Computed values

According to optB86b-vdW, ZrSnS3Se in Imm2 has a theoretical energy gap between occupied and unoccupied states of 0.000 eV. According to DFT-PBEsol, a (10-10) film of Ti4Ir3 (approx. thickness 13 Å, Nb instead of the outermost Ti) (remark: doubtful: the average over energy may be far from the value at the Fermi level itself, and can even change the other way) has a DOS within ~0.2 eV of E_F of 0.750 states/eV per atom. According to SOGGA, AgCu3Al6 in P3m1 has a DOS within ~0.4 eV of E_F of 0.277 states/eV per atom. At the PET-MAD-S 1.6 (machine-learned potential) level, La_Ba in BaPt2Ga2 in I4/mmm (on 1 of 5 sublattice sites) shows a substitutional energy of -0.82 eV. According to GW (G₀W₀@PBEsol), Pt_Si in sinoite (disilicon dinitride oxide) (on 1 of 16 sublattice sites) (remark: doubtful) has a theoretical maximum gap around the Fermi energy of 2.286 eV. According to DFT-PBEsol, K_Ba in Ba2Au4Ga3Sb in C222 (on 1 of 6 sublattice sites) has a DOS within ~0.4 eV of E_F of 0.456 states/eV per atom. According to DFT-r2SCAN, Hf_Ta (site 5 of 5) in ordered Ta0.625Nb0.375W in Cmm2 (x_Hf = 6.67%) has a length of lattice vector a of 3.225 Å, a cell length b of 4.600 Å, a unit-cell edge length c of 36.30 Å, a mean dopant-site bond length (CN = 8) of 2.830 Å and a relative variation of the volume per atom of 0.328 %. At the PET-MAD-S 1.6 (machine-learned potential) level, a neutral S vacancy in Sc2InS4 in I41/amd (28-atom cell, from the pure elements) shows an E_form of 2.83 eV. At the DFT-r2SCAN level, the (100) face of YAuCuSi2 in I-4m2 (8.1 Å thick) (remark: doubtful) shows a DOS within ~0.2 eV of E_F of 0.395 states/eV per atom. According to DFT-PBEsol, H_O in hexagonal zirconium monoxide in P-62m (on 1 of 18 sublattice sites) has a DOS within ~0.4 eV of E_F of 0.198 states/eV per atom. According to DFT-PBEsol, the (0001) face of 9R lithium metal (14.9 Å thick) has a theoretical electronic band gap of 0.00 eV. In experiments on bulk Li (R-3m), the band gap is 0 eV (a metal, no gap). According to DFT-HSE06, V_Pd^{0} (site 3 of 7) in Pd13Ag3 in Amm2 (supercell of 32 atoms, under palladium-rich conditions) (remark: doubtful: it includes the strain energy of another functional's geometry) has an E_form of 1.24 eV. At the DFT-HSE06 level, Pt4Au5 in I4/mmm shows a DOS within ~0.2 eV of E_F of 0.499 states/eV per atom. At the DFT-HSE06 level, Ge_S in Ga2S2Te in I41md (on 1 of 16 sublattice sites) shows a theoretical maximum gap around the Fermi energy of 2.457 eV and a theoretical energy gap between occupied and unoccupied states of 2.457 eV. According to r2SCAN+D3(BJ)-ATM, B_Te (12-fold site) in keithconnite (Pd20Te7) (on 1 of 7 sublattice sites) has a substitutional energy of 1.87 eV. According to DFT-r2SCAN, V_Nb^{0} (site 3 of 4) in Nb7Mo in P4/mmm (supercell of 32 atoms, under niobium-rich conditions) has an E_form of 2.93 eV. According to DFT-HSE06, BaCdBiF in P4/nmm has a length of lattice vector a of 4.675 Å, a unit-cell edge length c of 9.931 Å, a density of 7.310 g/cm³, a mean nearest-neighbour (NN) spacing of 2.853 Å and a smallest interatomic separation of 2.701 Å. At the DFT (LDA) level, the (100) face of zinc oxide (ZnO) in I4/m (8.2 Å thick) shows an E_vac − E_VBM of 5.95 eV. In experiments on ZnO (P63mc), the ionisation energy is 7.92 eV. At the DFT-r2SCAN level, dihafnium silicide (Hf2Si) in I4/mcm shows a DOS within ~0.4 eV of E_F of 0.399 states/eV per atom. According to r2SCAN+D3(BJ)-ATM, Mo_Ti (site 1 of 2) in HfTi2VN4 in P4mm (on 1 of 8 sublattice sites) (remark: doubtful) has a substitutional energy of 3.34 eV. According to r2SCAN+D3(BJ), Y_Sc in ScBr2I in C2/m (on 1 of 8 sublattice sites) has a substitutional energy of -0.72 eV. At the DFT-PBEsol level, the (10-10) face of Co2AuCuSn4 in P-3m1 (3.5 Å thick) shows a DOS within ~0.2 eV of E_F of 1.113 states/eV per atom, an electron spin polarization in an energy window around E_F of -46.26 % and a largest local magnetic moment (spin contribution) of 0.678 μ_B. According to DFT-r2SCAN, Zr_Mo in alpha-molybdenum diboride in P6/mmm (x_Zr = 25%) has a length of lattice vector a of 3.050 Å, a unit-cell edge length c of 3.382 Å, a mean dopant-site bond length (CN = 12) of 2.451 Å and a relative variation of the volume per atom of 4.007 %. According to BEEF-vdW, Ba2ScIrO6 in Fm-3m has a DOS within ~0.4 eV of E_F of 0.368 states/eV per atom, an electron spin polarization in an energy window around E_F of -43.21 % and a largest local magnetic moment (spin contribution) of 1.082 μ_B.